According to SevenNet-l3i5 (machine-learned potential), rock salt gallium nitride (No. 225) has an isotropic aggregate VP of 6.946 km s⁻¹, a transverse elastic wave velocity in the polycrystal of 3.760 km s⁻¹ and a Debye temperature ΘD from the average sound velocity of 584.5 K. Experiment gives GaN (P63mc) a longitudinal speed of sound of 7.799 km/s (single crystal, average of measured single-crystal elastic constants) and a transverse speed of sound of 4.44 km/s (from the single-crystal elastic constants). Experiment gives GaN (wurtzite, P63mc) a Debye temperature of 600 K. According to DFT (PBEsol), HfTiS₄ (No. 65) has a volume of 20.5 Å³ per atom. At the DFT (PBE) level, TiTa (No. 156) (pressure: 6 GPa) shows an average DOS within approximately ±0.2 eV of the Fermi level of 1.381 states/eV per atom. According to DFT (PBE), rock salt indium arsenide has a B0 of 61 GPa. As measured, it has a bulk modulus of 40.6 GPa (6-coordinate, high-pressure phase). At the DFT (PBE) level, tungsten (No. 229) shows a volume of 16.1 Å³ per atom. Experimentally, W (Im-3m) has a volume of 15.85 Å³/atom (298 K, diffraction). According to DFT (PBEsol), Sr₂HfZrO₆ (No. 25) (fixed Sr₂HfTiO₆ cell) has an electron effective mass m* of 0.59 m₀. At the r2SCAN0 level, Mg2ZnO3 (C2/c) (remark: doubtful: it includes the strain energy of another functional's geometry) shows an energy relative to the Immm ordering of -0.219 meV atom⁻¹. At the GFN1-xTB (tight binding) level, WMoS₂Se₂ (No. 156) (-3% (0001) biaxial strain) (remark: doubtful: it relaxed to a cell whose proportions differ from the given one's by over 8%) shows a volume of 17.2 Å³ per atom. At the DFT (PBE) level, Na4TeO5 (P-1) shows an electron effective mass m* of 0.43 m₀. According to SevenNet-0 (machine-learned potential), Sr₂BiNbO₆ (No. 38) has a Hill-averaged shear modulus GH of 10.50 GPa, an isotropic Young's modulus in the Voigt–Reuss–Hill (VRH) scheme of 28.90 GPa, a Poisson's ratio (Voigt–Reuss–Hill average) of 0.376, an isotropic aggregate VP of 3.674 km s⁻¹, a transverse elastic wave velocity in the polycrystal of 1.639 km s⁻¹ and a Debye temperature ΘD from the average sound velocity of 190.0 K. According to HSE06 hybrid DFT, tetragonal calcium titanate (No. 140) (-3% uniaxial strain parallel to [110]) has a calculated Eg (direct) of 3.711 eV. When unstrained CaTiO3 (orthorhombic perovskite, Pnma) is measured, the smallest direct gap is 3.5 eV (Gamma-Gamma, approximate). According to DFT (PBE), K₂SnBr₃I₃ (No. 42) (remark: without LO-TO splitting) has an ω_max(Γ) of 197 cm-1. At the r2SCAN+rVV10 level, skutterudite BaFe₄Sb₁₂ shows a calculated band gap of 0.00 eV. Experiment gives it a band gap of 0 eV (a metal, no gap). According to DFT (PBEsol), hcp silver (No. 194) (+1.5% (112̄0) biaxial strain) has a volume of 16.9 Å³ per atom. Experimentally, unstrained Ag (P63/mmc) has a volume of 17.81 Å³/atom (diffraction). According to PBE+D3(BJ), Hf₂ZrSe₅Te (No. 8) (+3% (100) biaxial strain) has a calculated band gap of 0.00 eV. According to PW91, an ultrathin sheet of boron arsenide has a calculated band gap of 0.76 eV. At the MACE-MPA-0 (machine-learned potential) level, Fe₇Co (No. 71) (+1% (001) biaxial strain) shows a strain-induced change in total energy of 2.960 meV atom⁻¹ and a direction-averaged in-plane stress σip (positive for tension) of 3.939 GPa. According to PET-OMat-S (machine-learned potential), NiCuSi2 (Pmn21) has a heat of formation of -0.16 eV/atom. At the PET-MAD-S 1.6 (machine-learned potential) level, In₄GaN₃As₂ (No. 160) shows a B0 of 89 GPa. At the LDA (VWN) level, B2 nickel monoaluminide (No. 221) shows an average DOS within approximately ±0.2 eV of the Fermi level of 0.407 states/eV per atom and an average band velocity magnitude at EF of 7.482 10⁵ m/s. According to DFT (PBEsol), Fe₃NiSi₈ (No. 47) has a heat of formation of -0.44 eV/atom. At the DFT-LDA level, La₂AlRuO₆ (No. 123) (pressure: 6 GPa) shows a volume of 10.9 Å³ per atom. According to RPBE, an ultrathin sheet of CdMgCl₄ has an EA of 3.83 eV. According to DFT-LDA, zinc-blende AlP (F-43m) (-1.6% biaxial strain in the (001) plane) has a hole conductivity effective mass (directional harmonic mean) of 0.347 m₀.